TaN (space group P63/mmc); DFT (r2SCAN); ab-plane electron-phonon resistivity at 300 K 19.33 micro-ohm cm; phonon resistivity ρph parallel to c at T = 300 K 23.16 micro-ohm cm; λep 0.441; electron mean free path λ (300 K) 8.788 nm; vs experimental value: TaN (ε, hexagonal B35): resistivity = 128 μΩ cm
hexagonal molybdenum phosphide; DFT (r2SCAN); ab-plane electron-phonon resistivity at 300 K 12.52 micro-ohm cm; phonon resistivity ρph parallel to c at T = 300 K 9.101 micro-ohm cm; λep 0.278; electron mean free path λ (300 K) 10.65 nm
hcp Mg (space group P63/mmc), -3% biaxial strain in the (0001) plane; DFT (r2SCAN); ab-plane electron-phonon resistivity at 300 K 4.513 micro-ohm cm; phonon resistivity ρph parallel to c at T = 300 K 3.025 micro-ohm cm; λep 0.214; electron mean free path λ (300 K) 29.21 nm; vs experimental value: unstrained Mg (P63/mmc): electron–phonon coupling constant = 0.35 (empirical, from tunnelling, Tc and specific heat); unstrained Mg (hcp, P63/mmc): resistivity = 4.5 μΩ cm (in the basal plane, 293 K); unstrained Mg (hexagonal, P63/mmc): resistivity = 3.8 μΩ cm (single crystal, along c, 298 K)
body-centered cubic tantalum metal, (001) biaxial strain, ε = -1%; DFT (PBEsol); ab-plane electron-phonon resistivity at 300 K 12.03 micro-ohm cm; phonon resistivity ρph parallel to c at T = 300 K 12.57 micro-ohm cm; λep 0.936; electron mean free path λ (300 K) 3.755 nm; vs experimental value: unstrained Ta (Im-3m): electron–phonon coupling constant = 0.65 (empirical value); unstrained Ta (bcc, Im-3m): resistivity = 12.4 μΩ cm (293 K); unstrained Ta (body-centered cubic, Im-3m): resistivity = 13.5 μΩ cm (293 K)
AlB2-type MgB2 (space group P6/mmm), +0.8% uniaxial strain along [0001]; DFT (PBEsol); ab-plane electron-phonon resistivity at 300 K 6.144 micro-ohm cm; phonon resistivity ρph parallel to c at T = 300 K 5.854 micro-ohm cm; λep 0.605; electron mean free path λ (300 K) 19.10 nm; vs experimental value: unstrained MgB2 (AlB2 type, P6/mmm): resistivity = 8 μΩ cm (273 K); unstrained MgB2 (P6/mmm): resistivity = 9.6 μΩ cm (polycrystal, 300 K), electron–phonon coupling constant = 0.9 (by McMillan's formula, from measured Tc and average phonon energy, mu* = 0.1 assumed)
delta-TiH2 (space group Fm-3m), +2% biaxial strain in the (001) plane; DFT (PBEsol); ab-plane electron-phonon resistivity at 300 K 32.72 micro-ohm cm; phonon resistivity ρph parallel to c at T = 300 K 31.70 micro-ohm cm; λep 0.336; electron mean free path λ (300 K) 5.383 nm; vs experimental value: unstrained TiH2 (Fm-3m): resistivity = 71 μΩ cm (polycrystal, 298 K, AC impedance at 10 Hz)
hexagonal titanium diboride; DFT (r2SCAN); ab-plane electron-phonon resistivity at 300 K 6.397 micro-ohm cm; phonon resistivity ρph parallel to c at T = 300 K 8.086 micro-ohm cm; λep 0.126; electron mean free path λ (300 K) 37.45 nm; vs experimental value: resistivity = 7 μΩ cm, resistivity = 6.5 μΩ cm (single crystal, along c, 293 K)
rock-salt zirconium mononitride (space group #225), (001) biaxial strain, ε = +3.6%; DFT (r2SCAN); ab-plane electron-phonon resistivity at 300 K 26.50 micro-ohm cm; phonon resistivity ρph parallel to c at T = 300 K 15.34 micro-ohm cm; λep 1.148; electron mean free path λ (300 K) 3.400 nm; vs experimental value: unstrained ZrN (Fm-3m): electron–phonon coupling constant = 0.67; unstrained ZrN (NaCl type, Fm-3m): resistivity = 13.6 μΩ cm (298 K); unstrained ZrN (fcc, Fm-3m): resistivity = 21 μΩ cm
4H hexagonal elemental silver, initial space group P63/mmc; DFT (PBEsol); ab-plane electron-phonon resistivity at 300 K 1.827 micro-ohm cm; phonon resistivity ρph parallel to c at T = 300 K 1.790 micro-ohm cm; λep 0.130; electron mean free path λ (300 K) 48.32 nm; vs experimental value: Ag (Fm-3m): resistivity = 1.62 μΩ cm (300 K, conductivity), resistivity = 1.59 μΩ cm (bulk), electron–phonon coupling constant = 0.11 (tunnelling)
tetragonal TaGeSi (space group #129); DFT (PBEsol); ab-plane electron-phonon resistivity at 300 K 9.345 micro-ohm cm; phonon resistivity ρph parallel to c at T = 300 K 13.35 micro-ohm cm; λep 0.274; electron mean free path λ (300 K) 13.39 nm; vs experimental value: TaGeSi (P6222): resistivity = 60 μΩ cm (298 K)
fcc Ir (space group Fm-3m), +3.6% uniaxial strain along [001], other dimensions held; DFT (PBEsol); ab-plane electron-phonon resistivity at 300 K 5.541 micro-ohm cm; phonon resistivity ρph parallel to c at T = 300 K 5.277 micro-ohm cm; λep 0.461; electron mean free path λ (300 K) 7.408 nm; vs experimental value: unstrained Ir (Fm-3m): resistivity = 5.3 μΩ cm (298 K, near room temperature); unstrained Ir (fcc, Fm-3m): resistivity = 4.7 μΩ cm, electron–phonon coupling constant = 0.35
D022-TiGa3, (001) biaxial strain, ε = -0.5%; DFT (PBEsol); ab-plane electron-phonon resistivity at 300 K 10.71 micro-ohm cm; phonon resistivity ρph parallel to c at T = 300 K 12.11 micro-ohm cm; λep 0.205; electron mean free path λ (300 K) 13.49 nm